Computed values

- ordered PbS₀.₇₅Te₀.₂₅ in #9, P1-type order, 42% pairs of dissimilar atoms: PET-OMAD-S (machine-learned potential) volume 27.5 Å3/atom
- Cr₃Ag₄CdO₈ in #166: r2SCAN magnetic moment 0.50 Bohr magnetons per atom
- Sc₅InN₆ in #12: PBE electron effective mass m* 0.42 mₑ
- ordered Mo₀.₅W₀.₅STe in #187, (0001) biaxial strain, ε_∥ = +1.5%, ε_⊥ = 0: PBE+D3(BJ) (remark: without LO-TO splitting) maximum zone-center phonon frequency (no LO-TO splitting) 401 cm⁻¹
- Sn₃N₄ in #159: optB88-vdW (remark: doubtful: it includes the strain energy of another functional's geometry) enthalpy of formation 0.30 eV/atom
- AuCu₂Co in #216: rVV10 magnetic moment 0.40 Bohr magnetons per atom
- Pd₃Bi₂Se₂ in #12: r2SCAN density of electronic states g(E) within roughly 0.4 eV on either side of the Fermi level 0.305 states/eV per atom
- Ba₂HfPbO₆ in #123: PBEsol volume 15.1 Å3/atom
- 1T-HfS₂, under biaxial strain of +1.5% in the (0001) plane: LDA strain-induced change in total energy 5.018 meV/atom, average in-plane stress (σ_xx + σ_yy)/2 (tensile > 0) 2.535 GPa
- LiNbO3-type TiMnO₃: SCAN (remark: not the ground state) maximum local spin moment 4.453 μ_B; vs experimental value: ordered moment = 3.9 μB (for Mn, at 2 K, by neutron diffraction)
- Y₂GeSiO₇ in #8, under biaxial strain of +1% in the (001) plane: PBEsol strain-induced change in total energy 1.442 meV/atom, average in-plane stress (σ_xx + σ_yy)/2 (tensile > 0) 1.829 GPa
- ordered InGa₀.₅Al₀.₅O₃ in #8, under biaxial strain of -1% in the (001) plane: PBEsol m_h* (harmonic average over directions) 2.485 mₑ, strain-induced change in total energy 1.848 meV/atom, average in-plane stress (σ_xx + σ_yy)/2 (tensile > 0) -2.285 GPa